Compound & Space group & System & Functional & Remark & Result & experiment \\
\hline
NiIrCu & I4mm & at 3 GPa & r2SCAN+rVV10 & - & computed VBM–CBM gap 0.0 eV & - \\
Cs2LiFeF6 & P-3m1, trigonal & lattice fixed to that of Rb2LiFeF6 & DFT (r2SCAN) & - & maximum local spin moment 4.230 μ_B & - \\
TaNbC2 & P-6, hexagonal & - & SevenNet-0 (machine-learned potential) & without LO-TO splitting & highest optical phonon frequency at Γ 736 cm-1 & - \\
Al2O3 & R3m, rhombohedral & - & SevenNet-0 (machine-learned potential) & without LO-TO splitting & highest optical phonon frequency at Γ 776 cm-1 & Al2O3 (corundum, R-3c): highest zone-centre phonon 751 cm⁻¹ (ceramic, Raman backscattering) \\
In2Al3As4Sb & Cm & on the lattice of Ga2Al3As4Sb & PBEsol+D3 & - & computed VBM–CBM gap 0.9 eV & - \\
MgCoF5 & C2/c, monoclinic & - & PBE+U & - & formation energy per atom -2.9 eV/atom & - \\
AlGaMgS4 & - & 2D slab & PET-OMAD-S (machine-learned potential) & - & formation energy per atom -0.9 eV/atom & - \\
β-Si3N4 & - & at p = 10 GPa & DFT (PBEsol) & - & lowest optical phonon frequency at Γ (imaginary shown as negative) 165.8 cm-1 & - \\
GdCo12B6 & R-3m & - & PBE+U & - & cell volume per atom 10 A^3/atom & - \\
TaNbO5 & Pmn2_1, orthorhombic & uniaxial strain ∥ [001]: +3% & DFT (r2SCAN) & - & σ (uniaxial, tension positive) 6.579 GPa & - \\
InAlN2 & P3m1, trigonal & - & DFT (PBE) & doubtful: it includes the strain energy of another functional's geometry & formation energy per atom -0.5 eV/atom & - \\
rock-salt ZrN & Fm-3m, cubic & - & RPBE+SOC & - & c44 114.5 GPa; Hill-averaged Poisson ratio 0.250; aggregate compressional wave velocity VP 7.775 km s⁻¹; polycrystalline transverse sound velocity 4.486 km s⁻¹; Debye temperature derived from elastic moduli 642.1 K & C44 138 GPa (295 K, neutron scattering), Poisson's ratio 0.22 (sound velocity), Debye temperature 515 K (calorimetric) \\
TaVO5 & P2_1/m, monoclinic & under biaxial strain of +2.4% in the (001) plane & PBE+D3(BJ) & doubtful & electron effective mass m* 1.87 mₑ & - \\
WMoO6 & Pmm2, orthorhombic & +1.12% shear, axes [010] and [100] & HSE06@PBE & - & computed Eg (direct) 2.217 eV & - \\
Dy2La5Ni2Bi & P4/mbm, tetragonal & - & DFT (PBE) & - & cell volume per atom 30 A^3/atom & - \\
Pb2YInSe5 & Cmc2_1, orthorhombic & - & MACE-MPA-0 (machine-learned potential) & - & formation energy per atom -0.9 eV/atom & - \\
WMoSe3Te & - & 2D slab, in-plane uniaxial ε = +1.5%, ⊥ shortest lattice translation, other dimensions kept constant & DFT (r2SCAN) & doubtful & ionization energy 5.5 eV & - \\
TaNbAsP & Imm2, orthorhombic & under biaxial strain of -3.6% in the (010) plane & SevenNet-0 (machine-learned potential) & - & cell volume per atom 17 A^3/atom & - \\
InGaAlP3 & Cm, monoclinic & - & RPBE+D3 & - & electron effective mass m* 0.13 mₑ & - \\
tetragonal LiH2N & - & - & PBEsol+SOC & - & computed Eg (direct) 3.462 eV & - \\
θ-TaN & P-6m2 & - & DFT (PBE) & - & electronic DOS in a window of about ±0.2 eV centered on the Fermi energy 0.033 states/eV per atom & - \\
half-Heusler TaFeSb & F-43m & - & DFT (PBE) & - & electron effective mass m* 0.35 mₑ & - \\
SiGe & P-6m2, hexagonal & under biaxial strain of +0.8% in the (0001) plane & GFN1-xTB (tight binding) & - & cell volume per atom 23 A^3/atom & - \\
Ga3AlN4 & Pm & -1% biaxial strain in the (001) plane & PBE0@PBE & - & computed VBM–CBM gap 4.2 eV & Ga3AlN4 (alloy, P63mc): band gap 3.95 eV (film, 106 nm, 300 K, spectroscopic ellipsometry) \\
AlBNAs & P3m1 & - & DFT (PBEsol) & - & c33 342.2 GPa; c44 68.24 GPa; Hill-averaged Poisson ratio 0.227; aggregate compressional wave velocity VP 8.241 km s⁻¹; polycrystalline transverse sound velocity 4.899 km s⁻¹; Debye temperature derived from elastic moduli 698.5 K & - \\
Co2SiGe & P4/mmm, tetragonal & uniaxial strain ∥ [110]: +1% & DFT (LDA) & - & magnetic moment per atom 0.2 Bohr magnetons per atom & - \\
Ga3N2P & P3m1, trigonal & - & DFT (r2SCAN) & - & computed VBM–CBM gap 0.0 eV & - \\
Li7Mn4RhO12 & C2, monoclinic & - & hybrid DFT (HSE06) & - & magnetic moment per atom 0.6 Bohr magnetons per atom & - \\
NbZrSi2O8 & I-4m2, tetragonal & - & DFT (PBEsol) & - & length of lattice vector a 6.593 Å; c-axis length 5.924 Å; density 4.749 g/cm³; mean distance to the closest neighbouring atom 1.714 Å; distance from zirconium to the closest atom in its first coordination shell 2.137 Å; maximum first-shell bond length around zirconium 2.239 Å & - \\
MgZrO3 & P4mm & - & GW (G0W0@PBE) & - & computed Eg (direct) 3.638 eV & - \\
orthorhombic LiInSe2 & - & - & WC & - & harmonic mean of the directional hole effective masses 0.557 mₑ & - \\
HfVO4 & Pmn2_1, orthorhombic & - & LAK & - & magnetic moment per atom 0.2 Bohr magnetons per atom & - \\